monoclinic CrWTaAsP₂ [Cm, #8]; MACE-MPA-0 (machine-learned potential) (remark: without LO-TO splitting); ω_max(Γ): 311 cm-1
hexagonal Na3Sb [P63/mmc], +1.5% biaxial strain in the (0001) plane; DFT-r2SCAN; calculated lowest direct bandgap: 0.937 eV [experiment: Na3Sb (hexagonal, P63/mmc): band gap = 1.1 eV (n-type photocathode)]
NaAuF4 [I4/mcm]; DFT-PBE; a: 5.808 Å; c-axis lattice parameter: 10.69 Å; D_calc: 5.451 g cm⁻³; ⟨d_NN⟩: 2.056 Å [experiment: a = 5.64, c = 10.49 Å (KBrF4 type, X-ray powder diffraction), density = 5.88 g/cm³ (KBrF4 type, powder, X-ray density)]
rhombohedral AlGaAsSb [R3m, #160]; DFT-r2SCAN; hole conductivity effective mass (directional harmonic mean): 0.149 m0
YAlO3 [R-3c]; SevenNet-0 (machine-learned potential); atomic volume: 10.4 Å3/atom [experiment: YAlO3 (P63/mmc): volume = 12.34 Å³/atom (diffraction)]
monoclinic ZrTiCo₄Si₄ [C2/m, #12]; DFT-PBEsol; calculated bandgap: 0.00 eV
tetragonal Al₃Ag₃N₂F₆ [P4̄m2, #115], at 8 gigapascals; DFT-PBE; a: 3.854 Å; c-axis lattice parameter: 10.65 Å; D_calc: 5.739 g cm⁻³; ⟨d_NN⟩: 2.001 Å; average distance from the Ag site to its 4 nearest neighbors: 2.412 Å
SnGe3Se4 [Pm]; GW (G0W0 from PBE); calculated bandgap: 0.83 eV
CuAu-ordered GaSb₀.₅As₀.₅; DFT-PBEsol; ΔE_f: -0.17 eV/atom
rhombohedral zinc metatitanate [R3̄c, #167]; SevenNet-0 (machine-learned potential); ΔE_f: -2.36 eV/atom [experiment: ZnTiO3 (R-3): formation enthalpy = -309.1 kcal/mol, or -2.681 eV/atom (298 K)]
monoclinic CrTi₈Ag₂O₁₉ [C2/m, #12]; DFT-r2SCAN; largest local spin magnetic moment μ_spin: 2.430 μ_B
orthorhombic Ni₈PtCoFe₂ [Amm2, #38], ε_[001] = -1.2%, uniaxial; EAM (force field); energy relative to the unstrained structure: 1.070 meV atom⁻¹; axial stress under uniaxial loading (tensile positive): -2.627 GPa
hexagonal close-packed iridium; PET-OMat-S (machine-learned potential) (remark: without LO-TO splitting); ω_max(Γ): 194 cm-1
tetragonal AlCoRuNb [P4mm, #99], ε_[001] = -1%, uniaxial; SevenNet-0 (machine-learned potential) (remark: doubtful: it relaxed to a cell whose proportions differ from the given one's by over 8%); energy relative to the unstrained structure: 0.302 meV atom⁻¹; axial stress under uniaxial loading (tensile positive): -0.688 GPa
HfZrTi2O8 [Pmmm], -1% biaxial strain in the (001) plane; DFT-PBEsol; calculated bandgap: 1.85 eV
ScSb3Se2Te4, sheet, +2.4% uniaxial strain in its plane, at right angles to a shortest lattice vector; DFT-PBEsol (remark: doubtful); VBM depth below vacuum: 4.96 eV
tetragonal VWCrO₆ [P4̄2₁m, #113]; MACE-MPA-0 (machine-learned potential); atomic volume: 11.2 Å3/atom
hexagonal Zn₁₀CdCa [P6/mmm, #191], ε_[112̄0] = +2.4%, uniaxial; DFT-PBE; near-Fermi-level density of states (DOS, window half-width ≈ 0.4 eV): 0.358 states/eV per atom; axial stress under uniaxial loading (tensile positive): 0.116 GPa
rhombohedral Cu₃InO₂ [R3̄m, #166]; PW91 (remark: without LO-TO splitting); ω_max(Γ): 584 cm-1
orthorhombic SnMgO₂ [Imma, #74], at 4 gigapascals; rev-vdW-DF2; calculated bandgap: 1.39 eV
orthorhombic CuCaOS [Pmmm, #47]; DFT-PBE; a: 3.695 Å; b-axis lattice constant: 4.061 Å; c-axis lattice parameter: 4.474 Å; D_calc: 3.752 g cm⁻³; ⟨d_NN⟩: 2.261 Å
tetragonal silver tetrafluoroaurate [I4/mcm, #140]; DFT-PBE (remark: doubtful); ⟨d_NN⟩: 2.077 Å
Sc2H3P3O9 [P63/m]; DFT-PBE; atomic volume: 14.5 Å3/atom [experiment: volume = 13.52 Å³/atom (293 K, diffraction)]
trigonal ordered Si₂.₅Ge₀.₅C₂ [P3m1, #156]; optB88-vdW; near-Fermi-level density of states (DOS, window half-width ≈ 0.2 eV): 0.169 states/eV per atom